First-principles data

When YHg (space group Pm-3m) is calculated with r2SCAN, the density of states within about 0.2 eV of the Fermi level is 0.762 states/eV per atom and the mean Fermi velocity is 4.828 10⁵ m/s.

We ran vdW-DF-cx on a neutral N interstitial in W2B (space group I4/mcm) (24-atom cell, W-rich) (remark: doubtful: it includes the strain energy of another functional's geometry) and found that its defect formation energy is 2.0 eV.

When the (0 0 1) surface of monoclinic GaInO$_3$ (t$_{film}$ = 11.8 Å) is calculated with TPSS, the ionization energy is 6.5 eV.

We ran PBE on N substituting for O (site 5 of 6) in Zn3Ga2O6 (space group R3m) (5.56% N) and found that its net spin moment of the cell is 1 μB and its largest spin moment on one atom is 0.352 μB.

We ran PBE on N$_3$ScTi$_2$ (space group Immm) and found that its density is 4.983 g/cm³, its mean distance to the nearest neighbour is 2.141 Å, its lattice constant a is 3.058 Å, its lattice constant b is 4.338 Å, its lattice constant c is 9.179 Å and its mean distance from Ti to its 6 nearest neighbours is 2.152 Å.

When Ge$_4$HfNi$_4$Pd$_2$V (space group I4mm) is calculated with PBE (remark: doubtful: it includes the strain energy of another functional's geometry), the energy of formation is -0.4 eV/atom.

When Ag (space group Fm-3m) is calculated with PET-OMat-S (machine-learned potential), the volume is 18 Å³/atom. When it is measured, the volume is 16.87 Å³/atom (diffraction).

When β-N$_4$Si$_3$ (space group P6$_3$/m) is calculated with SCAN (remark: doubtful: it includes the strain energy of another functional's geometry), the energy of formation is -1.3 eV/atom. Experiment gives it a formation enthalpy of -828 kJ/mol (powder, 298.15 K, fluorine combustion calorimetry).

When C$_3$N$_3$Nb$_4$Ta$_2$ (space group P3m1) is calculated with PBE, the density of states within about 0.4 eV of the Fermi level is 0.392 states/eV per atom.

When the (0 1 0) surface of BrClCs$_2$O$_6$ (space group Cm) (t$_{film}$ = 12.8 Å) is calculated with PBE+D4 (remark: doubtful: it includes the strain energy of another functional's geometry), the surface energy is 0.2 J/m2.

We ran vdW-DF-C09 on the (11$\bar{2}$0) surface of LaY (space group P$\bar{6}$m2) (t$_{film}$ = 8.9 Å) and found that its density of states within about 0.2 eV of the Fermi level is 1.693 states/eV per atom.

We ran HSE03 on an atomically thin sheet of S$_4$Sc$_6$Se$_3$Te$_2$ (remark: doubtful) and found that its electron affinity is 4.7 eV.

When a neutral Te vacancy in InTe (space group P6$_3$/mmc) (32-atom supercell, Te-rich conditions) is calculated with PET-OMat-S+D3(BJ) (machine-learned potential), the defect formation energy is 2.2 eV.

When a Si atom occupying a Ga lattice site (site 3 of 3) in ordered Ga$_{1.5}$Al$_{0.5}$O$_3$ (space group Cm) (1/9 substitution) is calculated with PBE, the calculated widest gap near the Fermi level is 2.581 eV and the calculated gap between filled and empty levels is 0.000 eV. In the lab, Ga1.5Al0.5O3 (alloy, monoclinic beta, C2/m) shows a band gap of 5.15 eV (film, XPS energy loss onset).

When Sb (space group Fm$\bar{3}$m) is calculated with LDA, the density of states within about 0.4 eV of the Fermi level is 0.709 states/eV per atom.

When the (0 1 0) surface of FeNiPd (space group Imm2) (t$_{film}$ = 7.0 Å) is calculated with EAM (force field), the surface energy is 1.7 J/m2.

We ran PW91 on the (111) surface of Co (space group Fm-3m) (16.2 Å film) (remark: doubtful: it includes the strain energy of another functional's geometry) and found that its surface energy is 2.1 J/m2. Experiment gives Co (Fm-3m) a mean surface energy of 2.282 J/m² (high temperature, near melting point).

When CdTeMoO6 (space group P-421m) is calculated with r²SCAN+D3(BJ), the lattice constant a is 5.266 Å, the lattice constant c is 9.011 Å, the density is 5.741 g/cm³, the mean distance to the nearest neighbour is 1.864 Å and the mean spacing of the layers is 9.011 Å. Experiment gives it a = 5.284, c = 9.059 Å (powder X-ray diffraction) and a density of 5.59 g/cm³ (tetragonal, directly measured density).

We ran PBE+D3(BJ) on a Cl atom occupying a Se lattice site in MoNbS$_2$Se$_2$ (space group P$\bar{6}$m2) (25% Cl substitution) and found that its density of states within about 0.4 eV of the Fermi level is 0.607 states/eV per atom.

When an As atom occupying a Si lattice site (6-fold site) in Ge$_2$IrNi$_3$Si$_2$ (space group Pm) (25% As substitution) is calculated with PBE, the density of states within about 0.4 eV of the Fermi level is 0.340 states/eV per atom.

We ran PBEsol on a neutral Sr vacancy in AsNaSr (space group P$\bar{6}$2m) (27 atoms per supercell) (remark: doubtful: the moment doesn't fit the electron count, so bands are partly filled on this k-mesh) and found that its net spin moment of the cell is 0.604 μB and its largest spin moment on one atom is 0.045 μB.

When the (0 0 1) surface of ordered Sn$_{0.25}$Si$_{0.75}$ (space group Cmcm) (H-terminated 6.0 Å slab) is calculated with PBEsol, the ionization energy is 4.8 eV.

When LaO$_8$Ta$_2$Y (space group P2) is calculated with MACE-MPA-0 (machine-learned potential), the bulk modulus is 128 GPa.

When a (0001) film of TaSi2 (about 9 Å thick, with Zr for the outermost Ta) is calculated with PBE, the density of states within about 0.2 eV of the Fermi level is 0.586 states/eV per atom.